Simulation summary

With HSE06, we obtain for WAs in Cmcm, #63 (ε_biax = +1.5% in the (001) plane) a calculated band gap of 0.0 eV.

With HSE06, we obtain for Co2AgCu in Cm, #8 (remark: doubtful: it includes the strain energy of another functional's geometry) a ΔEf of 0.1 eV/atom.

Calculations on CoPt3Ni2Si3 in Imm2 with MACE-MPA-0 (machine-learned potential) yield a ΔEf of -0.2 eV/atom.

Calculations on Ir4BSi in C2/m, #12 with PBEsol yield a density of electronic states g(E) within roughly 0.2 eV on either side of the Fermi level of 0.609 states/eV per atom.

With r2SCAN, we obtain for InSnBi in I4mm, #107 a min. optical phonon freq. at Γ (imag. as negative) of 20.48 cm^-1.

Calculations on CsRhS2 in R3m, #160 with MACE-MPA-0 (machine-learned potential) yield an elastic tensor component C44 of 25.85 GPa, a ν_VRH of 0.278, a longitudinal wave velocity of the polycrystalline aggregate of 4.557 km/s, a shear sound speed (polycrystalline) of 2.528 km/s and a Debye temperature derived from elastic moduli of 292.1 K.

With PBEsol+DMFT, we obtain for ZrVCu2Ga4 in P4mm a maximum long-time d-shell magnetic moment in the paramagnetic phase of 0.641 Bohr magnetons, a max. d-shell μ_inst of 2.066 Bohr magnetons and a mass enhancement m*/m of 1.296.

Calculations on Ga4S4SeTe in C2/m, #12 (external pressure of 12 GPa) with PBEsol yield a density of electronic states g(E) within roughly 0.2 eV on either side of the Fermi level of 0.381 states/eV per atom.

Calculations on SrPd5Ga2 in Immm, #71 (ε_biax = -1.2% in the (100) plane) with PBEsol yield an atomic volume of 17 Å^3/atom.

Calculations on Cu2CaGeS2Se2 in C2, #5 with MACE-MPA-0 (machine-learned potential) (remark: without LO-TO splitting) yield an ω_max(Γ) of 352 cm^-1.

Calculations on C8H32B6CrO2 in P21/c with PBEsol (remark: not the ground state; doubtful: the run may have ended in a false, metastable or unconverged electronic or spin state) yield a largest on-site spin moment of 1.806 Bohr magnetons.

Calculations on CS2 in Cmce (at 0.5 GPa) with HSE06+D3 yield an atomic volume of 27 Å^3/atom.

Calculations on wurtzite magnesium telluride with PBEsol yield a bulk modulus K of 36 GPa.

With PBEsol, we obtain for Sc4ZrO in C2/c (+4.5% uniaxial strain along [100]) a calculated band gap of 0.0 eV.

Calculations on MnIrCoGe in F-43m, #216 with PBEsol yield a Debye temperature derived from elastic moduli of 351.5 K.

Calculations on IrFe5 in C2/m with PBEsol yield an atomic volume of 11 Å^3/atom.

With PBEsol, we obtain for Bi2RuTiO6 in C2/m, #12 (external pressure of 12 GPa) a density of electronic states g(E) within roughly 0.2 eV on either side of the Fermi level of 0.360 states/eV per atom.

With PBEsol, we obtain for MnZn2InN in P4/mmm, #123 (remark: doubtful) a unit-cell parameter c of 3.964 Å.

With r2SCAN+D4+SOC, we obtain for copper(I) telluride in Cmcm, #63 (ε_biax = -1% in the (010) plane) an atomic volume of 19 Å^3/atom.

Calculations on cobalt disilicide in C2/m, #12 (with the lattice vectors of CoGe2) with PET-OMat-S (machine-learned potential) yield a bulk modulus K of 72 GPa. When CoSi2 (Fm-3m) is measured, the bulk modulus is 158 GPa (298 K, 660 A film on Si(100), from fitted C11 and C12, Brillouin scattering).

With HSE06, we obtain for YLiO2 in P63/mmc a calculated band gap of 4.9 eV.

Calculations on Zr4CrS4 in I4/m, #87 with r2SCAN yield a density of electronic states g(E) within roughly 0.2 eV on either side of the Fermi level of 0.356 states/eV per atom.

With r2SCAN, we obtain for TiWMn4 in P-3m1 an elastic tensor component C33 of 438.6 GPa, an elastic tensor component C44 of 80.24 GPa, a ν_VRH of 0.361, a longitudinal wave velocity of the polycrystalline aggregate of 6.201 km/s, a shear sound speed (polycrystalline) of 2.895 km/s and a Debye temperature derived from elastic moduli of 421.1 K.

Calculations on AgSbS16F6 in C2/c, #15 (external pressure of 1 GPa) with HSE06+D3(BJ) yield a calculated minimum direct band gap of 3.640 eV.

With GLLB-SC, we obtain for B2Cl3I3 in P-6, #174 (remark: doubtful) a harmonic average of the effective mass of holes over crystal directions of 2.848 m_e.

With LDA, we obtain for TaMnRh2 in P4/mmm (remark: doubtful: it includes the strain energy of another functional's geometry) a ΔEf of -0.2 eV/atom.

Calculations on ZnInAsSe in R3m, #160 (ε_biax = +4.5% in the (0001) plane) with PBEsol yield an atomic volume of 27 Å^3/atom.

Calculations on PbHg3Te4 in Pm, #6 with PBEsol yield a ρ_calc of 7.313 g/cm^3 and an average nearest-neighbour interatomic distance of 2.866 Å.

Calculations on Ag2In2GaSn3 in C222, #21 with HSE06 (remark: doubtful: it relaxed to a cell whose proportions differ from the given one's by over 8%) yield a density of electronic states g(E) within roughly 0.2 eV on either side of the Fermi level of 0.343 states/eV per atom.

Calculations on TiMnCrO6 in P312, #149 (+1.2% shear, axes [0001] and [1-100]) with HSE06 (remark: not the ground state) yield a net magnetization of 0.6 Bohr magnetons per atom.

Calculations on K2SrTa2O7 in I4/mmm, #139 (ε_[110] = -2%, uniaxial) with HSE06 yield a calculated band gap of 3.6 eV. When unstrained K2SrTa2O7 (I4/mmm) is measured, the band gap is 3.8 eV (powder, diffuse reflectance).

With r2SCAN, we obtain for Nb2CN in P-3m1, #164 (ε_biax = +0.75% in the (10-10) plane) an atomic volume of 11 Å^3/atom.